First-principles data

## tetragonal SrC2 (I4/mmm), +2.4% biaxial strain in the (110) plane
HSE06 hybrid DFT results
volume: 19.9 Å³/atom
experiment: unstrained SrC2 (I4/mmm): volume = 19.09 Å³/atom (diffraction)

## Bi₄SeTe₅ (R3̄m, #166)
DFT-LDA results
volume: 32.1 Å³/atom

## SrMgAg2In2 (P-3m1)
r²SCAN+SOC results
volume: 24.8 Å³/atom

## CsKPF₆ (P3m1, #156)
r2SCAN meta-GGA results
remark: doubtful: it relaxed to a cell whose proportions differ from the given one's by over 8%
volume: 16.3 Å³/atom

## KInRuH₆ (P312, #149)
r2SCAN meta-GGA results
volume: 12.9 Å³/atom

## B1 BaO, +1.6% uniaxial strain along [001]
HSE06 hybrid DFT results
volume: 21.3 Å³/atom

## CsKRb₂Te₂ (P3̄m1, #164)
r2SCAN meta-GGA results
volume: 43.3 Å³/atom

## ZrTeHBr (R3m)
BEEF-vdW results
volume: 22.8 Å³/atom

## Hf2Mo (I4/mmm)
GGA-PBEsol results
volume: 19.1 Å³/atom

## ZnIn₂SnN₄ (I4̄, #82)
MACE-MPA-0 (machine-learned potential) results
volume: 15.0 Å³/atom

## ScCu4In (F-43m)
PET-OMAD-S (machine-learned potential) results
volume: 14.1 Å³/atom

## NbIr₂Pt (P4/mmm, #123)
GGA-PBEsol results
volume: 14.8 Å³/atom

## La₂ZnSi (Pmc2₁, #26)
HSEsol+SOC results
volume: 26.1 Å³/atom

## Al₃BP₄ (Amm2, #38)
r²SCAN+D3(BJ) results
volume: 18.1 Å³/atom

## Ca₅MgGe₂O₂ (Imm2, #44)
GGA-PBEsol results
volume: 19.5 Å³/atom

## L12 NiPt₃ (Pm3̄m, #221)
r²SCAN+rVV10 results
volume: 14.1 Å³/atom

## InBSb2 (P-4m2), -1% uniaxial strain along [100]
r²SCAN+D4 results
volume: 25.4 Å³/atom

## Ti₆Al₃C₂N (Cm, #8), +2.4% biaxial strain in the (010) plane
GGA-PBEsol results
volume: 13.9 Å³/atom

## RhAl₃ (P6₃/mmc, #194)
HSE06 hybrid DFT results
volume: 15.1 Å³/atom

## MgScZnGa (Pmmm)
HSE06 hybrid DFT results
volume: 18.3 Å³/atom

## CoIn₂ (I4/mcm, #140)
r2SCAN meta-GGA results
remark: doubtful
volume: 19.2 Å³/atom
experiment: CoIn2 (Fddd): volume = 18.46 Å³/atom (diffraction)

## AgAl2AsSe2 (I-4m2)
PET-OMat-S (machine-learned potential) results
volume: 24.8 Å³/atom

## PtZn2Al (P4/mmm)
HISS results
volume: 14.3 Å³/atom

## Ti₄WRu₃ (I4/mmm, #139)
r²SCAN-L results
volume: 14.9 Å³/atom